First-principles data

Crystal, Space group, Case, Theory, Remark, Result, expt.
Ca2SrMgSi2, "P21/c, no. 14", "substitutional Ti impurity at the Ca site (Ti_Ca) (8-fold site), substitution level 1/8", r2SCAN+rVV10, doubtful: it includes the strain energy of another functional's geometry, substitution energy E_sub 1.64 eV, -
ordered Cs2Te2.5Se0.5, "Cm, no. 8", -, revPBE, doubtful: it includes the strain energy of another functional's geometry, formation energy per atom -0.75 eV per atom, -
tantalum digermanide (TaGe2), -, "film with its surfaces parallel to the (0001) planes, thickness ≈ 11 Å, Si substituted for the outermost Ge", DFT-PBE, -, electron work function 4.47 eV, -
HfSnO4, "Cmmm, no. 65", "-0.8% biaxial strain in the (010) plane, {110} in the parent tetragonal cell", PW91, -, calculated largest Eg near the Fermi energy 2.546 eV; calculated occupied-unoccupied gap 2.546 eV, -
A-type yttrium oxide, -, "neutral H in an interstitial position (H_i), +1% biaxial (0001) strain, 30-atom supercell, O-rich conditions", DFT-PBE, -, defect formation enthalpy ΔHf 2.48 eV, -
La10Sn6ICl, "P-31m, no. 162", -, MACE-MPA-0 (machine-learned potential), -, polycrystalline shear wave velocity 1.998 km s⁻¹; θD^el 208.0 K, -
Cu2O, Pn-3m, "(111) surface, 9.8 Å film", DFT-PBE, -, EA 4.38 eV, "Cu2O (cuprite, Pn-3m): electron affinity 3.3 eV (approximate)"
lithium cobalt oxide (LiCoO2), "P4/mmm, no. 123", "(110) facet, t_film = 8.3 Å", WC, -, D(E) averaged from about 0.2 eV below to about 0.2 eV above EF 0.502 states/eV per atom; spin polarization near EF -50.23 %; maximum local spin moment 2.209 μB, -
anti-NiAs-type niobium nitride, -, "neutral N monovacancy (V_N), 36-atom cell, N-rich growth conditions", WC, doubtful: it includes the strain energy of another functional's geometry, defect formation enthalpy ΔHf 3.50 eV, -
1T-titanium disulfide, -, "substitutional Sc impurity at the Ti site (Sc_Ti), 16.7% Sc doping, +3% biaxial strain in the (0001) plane", PBE+D3(BJ), -, D(E) averaged from about 0.4 eV below to about 0.4 eV above EF 0.221 states/eV per atom, -
HfTiGeSi3, -, "film with its surfaces parallel to the (100) planes, ~9 Å thick, indexed on the ordered crystal's axes", DFT-PBE, -, electron work function 4.09 eV, -
ordered Ge0.5Si0.5C, "R3m, no. 160", "(11-20) facet, t_film = 7.9 Å", DFT-PBEsol, -, ⟨dNN⟩ 1.702 Å; film thickness t from the outermost nuclear positions 6.784 Å; smallest interatomic separation 1.348 Å, -
CaLa3Sn2, "P-3m1, no. 164", -, DFT-PBE, -, calculated Eg 0.00 eV, -
alpha-quartz germanium dioxide, -, "(0001) facet, t_film = 9.6 Å", r2SCAN+rVV10, doubtful: it includes the strain energy of another functional's geometry, surface energy σ 0.73 J/m², -
thallium gallium diselenide (TlGaSe2), "I4/mcm, no. 140", -, SevenNet-l3i5 (machine-learned potential), -, maximum zone-centre vibrational frequency of the computational cell 253.6 cm^-1, -
Ga2NP, "R3m, no. 160", -, DFT-PBE, doubtful, D(E) averaged from about 0.4 eV below to about 0.4 eV above EF 0.064 states/eV per atom, -
hafnium germanate (HfGeO4), "P2/c, no. 13", -, DFT-PBEsol, -, B0 183 GPa, HfGeO4 (I41/a): bulk modulus 242 GPa (high-pressure angle-dispersive powder X-ray diffraction)
21R-silicon carbide, -, "substitutional B impurity at the C site (B_C) (site 1 of 7), 14.3% B-doped", RPBE, doubtful, total magnetization of the cell 0.117 μB; maximum local spin moment 0.059 μB, -
Hf2PtCu, "P4/mmm, no. 123", "(110) facet, t_film = 9.4 Å", DFT-PBE, -, D(E) averaged from about 0.2 eV below to about 0.2 eV above EF 0.949 states/eV per atom, -
WSSe, "P-6m2, no. 187", "neutral W monovacancy (V_W) (next to 6 Se), supercell size: 24 atoms, reference: pure elements", DFT (r2SCAN), doubtful: it includes the strain energy of another functional's geometry, defect formation enthalpy ΔHf 4.89 eV, -
InAlSbBi, R3m, "(11-20) surface, 9.2 Å film", DFT-PBE, -, ionization potential (IP) 4.49 eV, -
SrPd2As2, P4/nmm, "(100) surface, 4.4 Å film", PET-OMAD-S (machine-learned potential), -, surface energy σ 0.71 J/m², -
ordered Sn0.2Si0.8C, "P3m1, no. 156", "neutral interstitial Si (Si_i), 30-atom supercell", DFT-PBE, -, calculated largest Eg near the Fermi energy 0.460 eV; calculated occupied-unoccupied gap 0.000 eV, -
TaNbW2O8, "Cmm2, no. 35", "(010) facet, t_film = 3.5 Å", DFT-PBEsol, -, ⟨dNN⟩ 1.947 Å; film thickness t from the outermost nuclear positions 2.617 Å; smallest interatomic separation 1.894 Å, -
tungsten disulfide (WS2), "P63/mmc, no. 194", -, rev-vdW-DF2, -, formation energy per atom -0.99 eV per atom, formation enthalpy -259.4 kJ/mol (thermochemical tables)
CsCNS, Pnma, "Ga substituting for C, 1 in 8", r2SCAN+D3(BJ), -, total magnetization of the cell 1 μB; maximum local spin moment 0.579 μB, -
Hf2SiGeO8, Cmmm, -, DFT-PBE, -, B0 220 GPa, -
orthorhombic ZnSiN2, Pna21, "(010) surface, 9.5 Å film", DFT-PBE, -, EA 3.63 eV, -
SiGe, Pmma, "(100) surface, 7.9 Å film, hydrogen-capped", DFT-PBEsol, -, EA 3.39 eV, -
cristobalite-type BPO4, I-4, "neutral B vacancy, 48-atom cell, from the pure elements", MACE-MPA-0+D3(BJ) (machine-learned potential), -, defect formation enthalpy ΔHf 10.87 eV, -
CdMnTi2O6, "Pc, no. 7", "substitutional Ga impurity at the Cd site (Ga_Cd), substitution level 1/4", DFT (LDA), "not the ground state; doubtful: the moment doesn't fit the electron count, so bands are partly filled on this k-mesh", total magnetization of the cell 19.95 μB; maximum local spin moment 4.681 μB, -
ZnCdRh4O8, "F-43m, no. 216", -, DFT-PBEsol, doubtful, mh* (harmonic average over directions) 2.121 m_e, -